First-principles data

| crystal | space group | system | expt. | functional | remark | result |
|---|---|---|---|---|---|---|
| BaMn2P2(101) surface | I4/mmm | 3.6 Å thick layer | - | DFT (PBEsol) | - | surface energy 1.41 J/m² |
| Au3Ag | C2/m | - | - | DFT (PBEsol) | - | a 9.569 Å; lattice parameter b 2.860 Å; lattice parameter c 5.008 Å |
| ordered Hf0.5Ti0.5O2 | P2_1 | neutral oxygen self-interstitial, relative to the pure elements, supercell of 24 atoms | - | SevenNet-0 (machine-learned potential) | - | E_form 1.82 eV |
| ordered Zr0.5Ti0.5Si2 | P2_1/m | - | - | DFT (PBEsol) | - | density of states N(E) averaged over approximately EF ± 0.4 eV 0.278 states/eV per atom |
| ordered RuGe0.5Si0.5 | P2_1 | - | - | DFT (PBEsol) | - | min. optical phonon freq. at Γ (imag. as negative) 134.8 1/cm |
| Nb4InC3 | P6_3/mmc | - | - | DFT-LDA | - | density of states N(E) averaged over approximately EF ± 0.4 eV 0.272 states/eV per atom |
| Bi3SbSe3Te3 | Pm | sheet, 2-layer slab | - | PBE+D3(BJ) | - | cleaving energy 0.43 J/m² |
| hexagonal CuS | - | neutral sulfur monovacancy (5-fold site), S-rich limit, 36-atom supercell | - | r2SCAN meta-GGA | doubtful: it includes the strain energy of another functional's geometry | E_form 3.38 eV |
| Mg3Si2GeN3P3 | P31m | - | - | r2SCAN meta-GGA | - | hole effective mass (harmonic mean over directions) 0.404 m_e |
| La3YO4I4 | I4mm | - | - | vdW-DF-cx | - | average volume per atom 25.1 Å^3/atom |
| CaHfO2F2(11-20) surface | R3m | 5.5 Å thick layer | - | DFT (PBE) | - | electron affinity 2.40 eV |
| FeSe(11-20) surface | P6_3/mmc | 5.6 Å thick layer | FeSe (P4/nmm): work function 5.05 eV (on the (001) face, by laser photoemission, on a cleaved crystal) | r2SCAN meta-GGA | doubtful | electron work function 4.97 eV |
| Zr3NbN4 | Cmmm | - | - | DFT (PBEsol) | - | density of states N(E) averaged over approximately EF ± 0.4 eV 0.354 states/eV per atom |
| ordered TiSi0.5Ge1.5 | C2 | - | - | DFT (PBE) | - | formation energy per atom -0.44 eV per atom |
| ordered Ge0.5Si2.5N4 | Pm | neutral nitrogen monovacancy (site 5 of 8), 28 atoms per supercell | - | HSE03 | doubtful: the run may have ended in a false, metastable or unconverged electronic or spin state | theoretical width of the largest electronic gap close to EF 1.820 eV; total magnetization of the cell 0.000 μB; maximum local spin moment 0.000 μB |
| CaCo2As2(101) surface | I4/mmm | 7.5 Å thick layer | - | DFT (PBE) | - | net magnetic moment μ 0.00 Bohr magnetons per atom |
| Ga2SeS | R3m | sheet, 1 layer | - | DFT-LDA | doubtful | electron affinity 3.67 eV |
| ordered Zn0.5Cd0.5Te0.5Se0.5 | Pmm2 | - | - | PBE+U+D3(BJ) | - | maximum zone-centre vibrational frequency of the computational cell 191.6 1/cm |
| ordered AlP0.75As0.25(010) surface | Cm | 5.9 Å thick layer | - | HSE06@PBE | - | ionization potential 5.95 eV |
| WZ InP(10-10) surface | - | 14.4 Å thick layer | InP (F-43m): surface energy 0.86 J/m² (single crystal, (110) face, indentation bend fracture) | Vashishta (force field) | - | surface energy 0.50 J/m² |
| YAgGe | P31m | Si substituting for Ge (next to 3 Ag and 6 Y), 1 in 9 | - | DFT (PBEsol) | - | energy of substitution 0.16 eV |
| B1 PbS(001) surface | - | 11.8 Å thick layer | PbS (Fm-3m): ionisation energy 5 eV (photoemission threshold) | DFT-LDA | - | ionization potential 4.56 eV |
| ordered InP0.6As0.4 | Cm | - | - | WC | - | theoretical energy gap between occupied and unoccupied states 0.026 eV |
| PtAuIn4 | R-3m | neutral gold on the platinum site, 24 atoms per supercell | - | DFT (PBEsol) | - | density of states N(E) averaged over approximately EF ± 0.4 eV 0.349 states/eV per atom |